Calculated properties

| crystal | space group | case | method | remark | result | observed |
|---|---|---|---|---|---|---|
| Co$_3$NiB$_2$ | Fmm2 | - | PET-OMat-S (machine-learned potential) | - | average volume per atom 9 Å³ per atom | - |
| Ba$_3$SrTaNbO$_9$ | P3m1 | - | r2SCAN meta-GGA | doubtful | harmonic average of the effective mass of holes over crystal directions 1.871 m_e | - |
| TiCoCuAl | Pmm2 | (1 1 0) surface, 8.7 Å thick film | DFT (PBEsol) | - | γ$_{surf}$ 1.7 J m⁻² | - |
| Zn$_2$PBr | R3m | Si on the P site (SiP), at a (0001) biaxial strain of +1% (ordered structure's axes), site fraction 1/7 | DFT (PBE) | - | a 4.025 angstrom; unit-cell parameter c 22.24 angstrom; average distance from the dopant site to its 4 nearest neighbors 2.364 angstrom; per-atom volume change ΔV/V$_0$ 1.418 % | - |
| Li3As | Fm-3m | - | HSE03 | - | calculated band gap 1.6 eV | - |
| RuIr6 | C2/m | - | MACE-MPA-0 (machine-learned potential) | - | lowest optical-branch frequency at the BZ center (negative for an imaginary mode) 120.5 1/cm | - |
| chalcopyrite CuGaSe$_2$ | I$\bar{4}$2d | (1 1 0) surface, 17.7 Å thick film | HSE06 hybrid DFT | - | electron affinity χ 3.9 eV | CuGaSe2 (I-42d): electron affinity = 4 eV |
| Bi$_2$Sb$_2$SeTe$_5$ | - | two-dimensional crystal | DFT (PBEsol) | - | E$_{vac}$ − E$_{VBM}$ 5.2 eV | - |
| CoAs2 | P21/c | (010) surface, 11.6 Å film | DFT (PBEsol) | - | E$_{vac}$ − E$_{VBM}$ 5.0 eV | - |
| SnSiO$_4$ | I4$_1$/amd | (1 1 0) surface, 7.0 Å thick film | DFT (PBE) | - | γ$_{surf}$ 1.0 J m⁻² | - |
| tetragonal WSi$_2$ | I4/mmm | vanadium on the W site, on 1 of 9 sublattice sites | DFT (PBE) | doubtful: it includes the strain energy of another functional's geometry | ΔE$_{sub}$ -0.5 eV | - |
| InGaN$_2$ | Cm | P on the N site (PN) (site 6 of 6), on 1 of 18 sublattice sites | RPBE | doubtful: it includes the strain energy of another functional's geometry | ΔE$_{sub}$ 1.1 eV | - |
| Cd2ZnS3 | Imm2 | neutral Cd vacancy, 30-atom cell | DFT (PBE) | doubtful: the moment doesn't fit the electron count, so bands are partly filled on this k-mesh | M$_{tot}$ per cell 1.169 μB; largest local spin magnetic moment μ$_{spin}$ 0.154 μB | - |
| Nb$_2$CN | P3m1 | - | r2SCAN meta-GGA | - | a 3.033 angstrom; unit-cell parameter c 16.44 angstrom | - |
| B-phase VO$_2$ | - | (0 0 1) surface, 12.3 Å thick film | revPBE | - | net spin moment 0.3 Bohr magnetons per atom | - |
| GeP | - | two-dimensional crystal | PBE+D3 | - | E$_{vac}$ − E$_{VBM}$ 5.9 eV | - |
| Y$_2$TaNbO$_8$ | P2 | neutral Y vacancy (VY) (site 1 of 2), 24-atom cell, μ$_i$ = μ$_i$(pure element) | DFT (PBE) | doubtful: it includes the strain energy of another functional's geometry | E$_{form}$ 14.7 eV | - |
| NbW2MoS8 | Pmm2 | neutral Nb-on-W antisite (site 1 of 2), 24-atom cell | PBE+D3(BJ) | - | near-Fermi-level density of states (DOS, window half-width ≈ 0.4 eV) 0.284 states/eV per atom | - |
| In$_3$GaSb$_3$N | Pm | - | PET-OMat-S (machine-learned potential) | - | polycrystalline shear modulus in the Voigt-Reuss-Hill approximation 17.54 GPa; VRH-averaged elastic modulus E 46.46 GPa; max. Γ phonon freq. (computed cell) 492.5 1/cm; mixing energy relative to In$_3$GaN$_4$ and In$_3$GaSb$_4$ in the Pm structure 152.7 meV atom⁻¹ | - |
| InAlSb$_2$ | P3m1 | (11$\bar{2}$0) surface, 4.5 Å thick film | revPBE | doubtful: it includes the strain energy of another functional's geometry | γ$_{surf}$ 0.3 J m⁻² | - |
| GaAl$_4$P$_5$ | Cm | neutral P vacancy (VP) (site 2 of 5), 30 atoms/cell | r2SCAN+D3(BJ) | doubtful | M$_{tot}$ per cell 1 μB | - |
| InGaPAs | R3m | (11$\bar{2}$0) surface, 6.2 Å thick film | HSE06 hybrid DFT | - | calculated band gap 1.0 eV | - |
| ScGaO$_3$ | R32 | - | DFT (PBE) | - | formation energy per atom -2.6 eV/atom | - |
| Sc$_2$Ni$_2$Sn | P4/mbm | - | DFT-LDA | - | average volume per atom 16 Å³ per atom | volume = 17.00 Å³/atom (diffraction) |
| InSn | Pm$\bar{3}$m | - | r2SCAN meta-GGA | doubtful | near-Fermi-level density of states (DOS, window half-width ≈ 0.4 eV) 0.409 states/eV per atom | - |
| TaWGeSi$_3$ | Amm2 | Sb on the Si site (SbSi) (next to 5 Si, 2 Ta and 3 W), on 1 of 18 sublattice sites | rev-vdW-DF2 | - | near-Fermi-level density of states (DOS, window half-width ≈ 0.4 eV) 0.262 states/eV per atom | - |
| rutile-type PdF2 | P42/mnm | (100) surface, 7.2 Å film | PET-MAD-S 1.6 (machine-learned potential) | - | γ$_{surf}$ 0.7 J m⁻² | - |
| hcp Mg | - | (0001) surface, 10.3 Å thick film | DFT (PBEsol) | - | γ$_{surf}$ 0.7 J m⁻² | Mg (P63/mmc): mean surface energy = 0.79 J/m² |
| Mo3S5Se | Cm | Cl substituting for S (site 3 of 5), 10% Cl | PBE+D3(BJ) | - | a 12.30 angstrom; lattice parameter b 3.169 angstrom; unit-cell parameter c 9.523 angstrom; average distance from the dopant site to its 3 nearest neighbors 2.504 angstrom; per-atom volume change ΔV/V$_0$ 0.173 % | - |
| KMgSb | P4/nmm | (1 0 0) surface, 19.4 Å thick film | vdW-DF-cx | doubtful: it includes the strain energy of another functional's geometry | γ$_{surf}$ 0.6 J m⁻² | - |
| SrPd2As2 | I4/mmm | (100) surface, 6.5 Å film | DFT-LDA | - | near-Fermi-level density of states (DOS, window half-width ≈ 0.2 eV) 0.474 states/eV per atom | - |
| AgRhO2 | P63/mmc | (10-10) surface, 7.9 Å film | DFT (PBEsol) | - | γ$_{surf}$ 1.2 J m⁻² | - |